At the WC level, Ba2Bi2O5 (P21/c) shows a CBM effective mass of 0.65 m0. According to SevenNet-l3i5 (machine-learned potential), a 2D form of AuBr (remark: doubtful: it relaxed to a cell whose proportions differ from the given one's by over 8%; without LO-TO splitting) has a maximum zone-center phonon frequency (no LO-TO splitting) of 218 cm-1. At the PBE+D3(BJ) level, a sheet of AsI3 (+0.5% biaxial strain in its plane) shows a calculated smallest direct gap of 2.313 eV. According to MACE-MPA-0 (machine-learned potential), monoclinic LuLaTa2O8 (P2, no. 3) (remark: without LO-TO splitting) has a maximum zone-center phonon frequency (no LO-TO splitting) of 772 cm-1. According to PBEsol, PdCoNi6 (P4/mmm) has a ΔH_f of 0.02 eV per atom. According to PBE, Sr2VNbO6 (P4/mmm) (-1.5% biaxial strain in the (001) plane) has a net magnetization of 0.17 Bohr magnetons per atom. At the r²SCAN+rVV10 level, tetragonal BaTiO3 (P4mm) shows a ΔH_f of -3.54 eV per atom. Experimentally, it has a formation enthalpy of -397.6 kcal/mol (298 K). At the PBE level, cubic ScN (F-43m, no. 216) (keeping the GaN lattice) shows a CBM effective mass of 0.80 m0. According to r2SCAN, hexagonal Hf2Ti2AlN3 (P6_3/mmc, no. 194) (under biaxial strain of -2% in the (0001) plane) has an electronic density of states near the Fermi level (within about 0.4 eV) of 0.242 states/eV per atom and a direction-averaged in-plane stress σ_ip (positive for tension) of -8.924 GPa. At the SevenNet-l3i5 (machine-learned potential) level, GaN shows a mean atomic volume of 11.7 Å³/atom. As measured, it has a volume of 11.52 Å³/atom (diffraction). According to PBE+D3(BJ), orthorhombic Ru2Cl5Br (Amm2, no. 38) (under biaxial strain of +1.5% in the (001) plane) has a lattice parameter a of 5.739 Å, a lattice parameter b of 10.69 Å, a cell parameter along the c axis of 6.147 Å, a density ρ of 4.046 g/cm^3, an average nearest-neighbor distance of 2.377 Å and a d_min(Br–first shell) of 2.484 Å. According to PBE, hexagonal perovskite RbNiCl3 (under biaxial strain of -0.75% in the (0001) plane) has a net magnetization of 0.40 Bohr magnetons per atom.